Computed values

Compound, Symmetry, System, measured, Theory, Volume [Å³ per atom]
Cd₁₁Mn₃, C2/m, -, -, SevenNet-l3i5 (machine-learned potential), 20
Hf₂WSe₃Te₃, Cm, at 4 GPa, -, rVV10, 24
SbNS₂Cl₆, Immm, -, volume 26.22 Å³/atom (diffraction), HSE06+D3, 27
MoCdF₆, P6₃/mmc, -, -, r²SCAN, 16
Ru₄RhHf₅, P4/mmm, -1% biaxial strain in the (001) plane, -, GGA-PBEsol, 16
In₂Hf₃, R-3m, at 0.5 GPa, -, SevenNet-0 (machine-learned potential), 22
VHf₂Se₄Te₂, Cm, -, -, rev-vdW-DF2, 25
Bi₄Ca₄Sr₃BaS₂, Amm2, -, -, GGA-PBEsol, 34
Ti4Ru3Cu, Pmmm, -, -, r²SCAN, 14
TiMnIrSn, F-43m, -, -, GGA-PBEsol, 15
Nb₂Ti₄W₂Ta, C2/m, -, -, r²SCAN, 17
lutetium(III) fluoride, Pm-3m, +1.2% uniaxial strain along [001], -, MACE-MPA-0 (machine-learned potential), 19
Ti₂SiWC₄, P3m1, -, -, GGA-PBEsol, 12
MnCuSrGe₂, I-4m2, +2% uniaxial strain along [001], -, LDA, 18
Co₄W₃Ta₂, P-3m1, -, -, EAM (force field), 14
CdMgSe₂, P-6m2, -, -, PET-OMAD-S (machine-learned potential), 26
Ta5Nb3N8, Amm2, -, -, GGA-PBEsol, 10
ReRbCsO₄, I-4, -, -, r2SCAN+rVV10, 28
Al₅Co₄Hf, P4/mmm, -, -, GGA-PBEsol, 13
Zn2InSb2, I4/mmm, -1.2% biaxial strain in the (110) plane, -, PET-MAD-S 1.6 (machine-learned potential), 25
2H-niobium(IV) sulfide, -, -2% uniaxial strain along [11-20], -, r2SCAN+D3(BJ), 19
chalcopyrite zinc germanium diarsenide, -, -, volume 22.40 Å³/atom (diffraction), r²SCAN, 23
silicon(IV) oxide, Cc, -0.75% biaxial strain in the (001) plane, unstrained SiO2 (Cc): volume 14.74 Å³/atom (diffraction), Tersoff (force field), 16
Heusler AlFe₂V, -, +0.5% biaxial strain in the (001) plane, -, GGA-PBEsol, 11